Calculated properties

crystal; space group; method; result; measured
LiLuF4; I41/a; PBE0; "cell length a 5.133 Å; unit-cell parameter c 10.580 Å"; a = 5.126, c = 10.53 Å (scheelite, single crystal)
Ca(OH)₂; P3̄m1, trigonal; HSE06+D3; "cell length a 3.558 Å; unit-cell parameter c 4.749 Å"; a = 3.593, c = 4.909 Å (portlandite (CdI2 type), 299 K, X-ray diffraction)
UAs2; P4/nmm; r²SCAN+rVV10; "cell length a 3.972 Å; unit-cell parameter c 8.202 Å"; a = 3.95, c = 8.12 Å (Fe2As type, x-ray diffraction)
SiI₄; Pa3̄, cubic; r²SCANh; cell length a 12.313 Å; a = 11.98 Å (diffraction)
PbVO₃Cl; Pnma, orthorhombic; r²SCAN0; "cell length a 10.204 Å; lattice constant b 5.237 Å; unit-cell parameter c 7.225 Å"; a = 10.03, b = 5.273, c = 7.173 Å (295 K, powder X-ray diffraction, on the paper's own axes)
Li₂B₄O₇; I4₁cd, tetragonal; vdW-DF2; "cell length a 9.590 Å; unit-cell parameter c 10.748 Å"; a = 9.47, c = 10.26 Å (diffraction)
Sc₅Si₃; P6₃/mcm, hexagonal; r²SCAN+D3; "cell length a 7.848 Å; unit-cell parameter c 5.786 Å"; a = 7.861, c = 5.812 Å (cell quoted from ICSD entry 23932)
hcp Zn; P6₃/mmc, hexagonal; r²SCANh; "cell length a 2.603 Å; unit-cell parameter c 4.983 Å"; a = 2.665, c = 4.947 Å (293 K)
OsSb₂; Pnnm, orthorhombic; MS2; "cell length a 5.962 Å; lattice constant b 6.696 Å; unit-cell parameter c 3.202 Å"; a = 5.912, c = 3.196 Å (on the paper's own axes)
yellow-phase CsSnI₃; -; LAK; "cell length a 10.604 Å; lattice constant b 4.878 Å; unit-cell parameter c 18.102 Å"; a = 10.35, b = 4.763, c = 17.684 Å (300 K, X-ray diffraction, on the paper's own axes)
Hg₃Se₂Br₂; C2/m, monoclinic; r²SCAN0; "cell length a 17.909 Å; lattice constant b 9.542 Å; unit-cell parameter c 9.851 Å; β angle 90.63 °"; a = 17.529, b = 9.408, c = 9.775 Å (on the paper's own axes)
spinel MgCr₂O₄; -; r²SCAN; cell length a 8.341 Å; a = 8.333 Å (picrochromite, spinel, 299 K, X-ray diffraction)